First-principles data

crystal & space group & system & experiment & functional & remark & result \\
\hline
orthorhombic Ni3Fe & No. 59 & ε_biax = -3% in the (001) plane & - & DFT-PBEsol & - & lattice constant a 3.877 Å; lattice constant b 4.790 Å; lattice constant c 4.405 Å; density 9.413 g/cm³; mean distance to the nearest neighbour 2.388 Å; shortest distance from Ni to its first shell of neighbours 2.380 Å \\
Fe2Al & P-3m1 & - & - & DFT (r2SCAN) & - & volume 12 Å³ per atom \\
Ti2Pt3Ni3 & Pmmm & +0.5% uniaxial strain along [010] & - & PET-OMat-S (machine-learned potential) & - & volume 14 Å³ per atom \\
TlHBr2 & I4/mcm & +1.5% shear strain between [110] and [001] & - & HSEsol & - & mean electron effective mass 0.31 electron masses \\
monoclinic YScTaNbO8 & No. 3 & +3% strain applied along the [100] axis & - & DFT (r2SCAN) & - & volume 12 Å³ per atom \\
W2C & P-31m & - & - & AM05 & - & density of states within about 0.2 eV of the Fermi level 0.559 states/eV per atom \\
orthorhombic C6H3I3 & No. 19 & at p = 6 GPa & - & HSE06+D3 & - & lowest optical phonon at the zone centre (negative if imaginary) 36.14 cm⁻¹ \\
monoclinic ordered Sr0.5Ca0.5PdAl2Si & No. 5 & ε_biax = +2.4% in the (100) plane & - & DFT-PBEsol & doubtful & energy relative to the unstrained cell 9.665 meV/atom \\
Ca2ScMoO6 & C2/m & - & - & DFT-PBEsol & doubtful & extinction coefficient at 193 nm 0.989 \\
tetragonal VCr2Mn3 & No. 123 & +2.25% [001]/[110] shear strain & - & MACE-MPA-0 (machine-learned potential) & - & energy relative to the unstrained cell 1.532 meV/atom; shear stress 1.853 GPa \\
orthorhombic LaSeO & No. 64 & - & - & GW (G0W0@HSE06) & - & median energy of the optical transitions 7.436 eV \\
monoclinic CdSbTe2Cl & No. 12 & - & - & hybrid DFT (HSE06) & - & volume 32 Å³ per atom \\
cubic Ba2SrIrO6 & No. 225 & - & Ba2SrIrO6 (R-3m): volume 15.63 Å³/atom (298 K, diffraction) & DFT (r2SCAN) & - & volume 16 Å³ per atom \\
SnMoSeTe3 & P-6m2 & - & - & hybrid DFT (HSE06) & - & density of states within about 0.4 eV of the Fermi level 0.209 states/eV per atom \\
monoclinic MnNiV2O7 & No. 5 & - & - & hybrid DFT (HSE06) & not the ground state; doubtful: it relaxed to a cell whose proportions differ from the given one's by over 8% & calculated band gap 3.0 eV \\
monoclinic ordered Na0.5Li0.5RuSe3 & No. 5 & - & - & MACE-MPA-0 (machine-learned potential) & - & formation energy -0.4 eV per atom \\
trigonal CrTi3C2N2 & No. 156 & - & - & r2SCAN+rVV10 & - & formation energy -0.9 eV per atom \\
hexagonal Ni3AuIn2 & No. 191 & ε_biax = -1.6% in the (0001) plane & - & DFT (r2SCAN) & - & volume 16 Å³ per atom \\
orthorhombic ordered W0.75Mo0.25Se1.5Te0.5 & No. 25 & - & - & optB88-vdW & doubtful & mean electron effective mass 0.62 electron masses \\
Cr2Rh2C & R-3m & - & - & DFT-PBEsol & - & formation energy -0.2 eV per atom \\
Mg2In3MnS8 & R-3m & - & - & DFT-PBEsol & - & net magnetic moment 0.3 μB per atom \\
Pb9Sb8S21 & C2/c & - & band gap 1.5 eV (semseyite) & DFT-PBEsol & - & calculated band gap 1.3 eV \\
tetragonal ScPt2Ga7 & No. 139 & - & - & SevenNet-0 (machine-learned potential) & - & lowest optical phonon at the zone centre (negative if imaginary) 41.55 cm⁻¹ \\
rhombohedral PbReF6 & No. 166 & - & - & TM & - & largest spin moment on one atom 2.470 μB \\